{"compound": "tetragonal AlCuO2", "space_group": "I-42d, #122", "method": "LDA", "V/N [Å^3/atom]": 10.5, "experiment": "AlCuO2 (R-3m): volume 10.04 Å³/atom (diffraction)"}
{"compound": "orthorhombic Cu2HgSe2Te2Zr", "space_group": "Fmm2, #42", "method": "GGA-PBEsol", "V/N [Å^3/atom]": 26.4}
{"compound": "tetragonal C2SiTi", "space_group": "P-4m2, #115", "system": "at 1.5 GPa", "method": "LDA", "V/N [Å^3/atom]": 11.3}
{"compound": "KNa2P", "space_group": "Fm-3m", "method": "SCAN", "V/N [Å^3/atom]": 22.9}
{"compound": "BaNiLiGa", "space_group": "R3m", "method": "HSE06", "V/N [Å^3/atom]": 22.8}
{"compound": "tetragonal Cu8Ir", "space_group": "I4/mmm, #139", "system": "+1.5% uniaxial strain along [110]", "method": "r2SCAN+rVV10", "V/N [Å^3/atom]": 11.7}
{"compound": "spinel Ga2O4Zn", "method": "GFN1-xTB (tight binding)", "V/N [Å^3/atom]": 11.7}
{"compound": "trigonal Al3In3P2Sb4", "space_group": "P3m1, #156", "method": "MS0", "V/N [Å^3/atom]": 29.0}
{"compound": "monoclinic BiSSbTe2", "space_group": "P2/m, #10", "method": "MACE-MPA-0+D3(BJ) (machine-learned potential)", "V/N [Å^3/atom]": 30.1}
{"compound": "trigonal Al9MoPtW", "space_group": "P312, #149", "method": "r2SCAN+SOC", "V/N [Å^3/atom]": 15.0}
{"compound": "wurtzite InP", "space_group": "P63mc", "system": "-4.5% biaxial strain in the (10-10) plane", "method": "GFN1-xTB (tight binding)", "V/N [Å^3/atom]": 25.5, "experiment": "unstrained InP (F-43m): volume 25.27 Å³/atom (diffraction)"}
{"compound": "tetragonal SeTeZn2", "space_group": "P-4m2, #115", "system": "+1.5% uniaxial strain along [001]", "method": "GGA-PBEsol", "V/N [Å^3/atom]": 25.2}
{"compound": "trigonal B4P3Sb", "space_group": "P3m1, #156", "method": "GGA-PBEsol", "V/N [Å^3/atom]": 13.0}
{"compound": "tetragonal Ag4Pt5", "space_group": "I4/mmm, #139", "method": "GGA-PBEsol", "V/N [Å^3/atom]": 15.6}
{"compound": "rhombohedral O3SiZn", "space_group": "R3c, #161", "method": "rigid-ion Morse (force field)", "V/N [Å^3/atom]": 8.9, "experiment": "O3SiZn (C2/c): volume 11.05 Å³/atom (diffraction)"}
{"compound": "tetragonal AuCu2S4Si", "space_group": "I-42m, #121", "method": "r2SCAN+D3(BJ)", "V/N [Å^3/atom]": 18.2}